Compound, Symmetry, System, measured, Functional, Remark, Volume per atom [Å3/atom]
A15 PtV3, Pm-3n, at 3 GPa, PtV3 (Pm-3n) at ambient pressure: volume 13.95 Å³/atom (diffraction), GGA-PBEsol, -, 13.3
Fe2MnSi, Fm-3m, -, volume 10.92 Å³/atom (diffraction), CHGNet 0.3.0 (machine-learned potential), -, 10.9
HfTe2, P6_3mc, "biaxial ε∥ = -0.8%, (0001) plane", -, rev-vdW-DF2, -, 30.1
C3Si5, Pmm2, -, -, r²SCAN, -, 13.0
Al2In2AsSb3, Fmm2, -, -, r²SCAN, -, 30.4
Ti6O, P-31c, "biaxial ε∥ = +2.4%, (10-10) plane", unstrained Ti6O (P-31c): volume 15.49 Å³/atom (diffraction), r²SCAN, -, 15.6
Pt2Co5, C2/m, -, -, GGA-PBEsol, -, 12.0
VHfSi4C6, Cm, -, -, r²SCAN, -, 11.5
Cu4NbMg, F-43m, -, -, r²SCAN, -, 13.7
Mg2BaSi2O7, C2/c, uniaxial strain ∥ [100]: -2%, unstrained Mg2BaSi2O7 (C2/c): volume 13.19 Å³/atom (diffraction), rigid-ion Morse (force field), -, 13.2
Cd2GeSiN4, I-42m, "biaxial ε∥ = -1.5%, (001) plane", -, PET-OMAD-S (machine-learned potential), -, 12.1
InBiO3, Pna2_1, "biaxial ε∥ = +2.25%, (100) plane", unstrained InBiO3 (Pna21): volume 13.99 Å³/atom (diffraction), GGA-PBEsol, -, 14.3
ferberite (WFeO4), -, -, volume 11.66 Å³/atom (diffraction), r²SCAN, -, 11.0
GaCsCl3, Pm-3m, starting from the P1 structure, -, GGA-PBEsol, -, 26.4
ordered Mg0.5Cd0.5Se, P3m1, -, -, r²SCAN, -, 27.5
ordered CdS0.75Se0.25, Pmn2_1, -, -, r²SCAN, -, 26.3
CdTi2, P6_3/mmc, -, CdTi2 (I4/mmm): volume 18.36 Å³/atom (diffraction), HSE06, -, 18.5
Co2BaGe, P6_3/mmc, at 6 GPa, -, r²SCAN, doubtful, 20.1
ZnCd7SeTe7, R3m, -, -, Stillinger-Weber (force field), -, 32.4
SnAl4Pt, P4/mmm, -, -, GGA-PBEsol, -, 19.7
YGe3, I4/mmm, -, -, r²SCAN, -, 20.1
BaPb2Te2Se, Immm, -, -, GGA-PBEsol, -, 34.2
HgCu2SiTe3S, Pc, -, -, PET-MAD-S 1.6+D3(BJ) (machine-learned potential), -, 25.3
Al2Ir3Mo, P4/mmm, -, -, LDA, -, 13.5
Pt3O8, R-3, +2% biaxial strain in the (0001) plane, -, LDA, -, 10.5
Hf2CaBaO6, Amm2, -, -, GGA-PBEsol, -, 13.9
C14H12Cl6Si2, P-1, -, "volume 13.78 Å³/atom (293 K, diffraction)", rVV10, doubtful: the cell isn't fully relaxed, 13.0
HfTeF2, Pmmn, -, -, rSCAN, -, 15.2
SnPbO2, Pmmn, -, -, rev-vdW-DF2, -, 21.3
delta′-NbN, -, -, volume 10.55 Å³/atom (diffraction), HSE06, -, 10.4
CdPbSe2, Pmmn, -, -, r²SCAN+rVV10, -, 29.3
Co4MoTi5, P4/mmm, "biaxial ε∥ = +2.25%, (001) plane", -, GGA-PBEsol, -, 13.5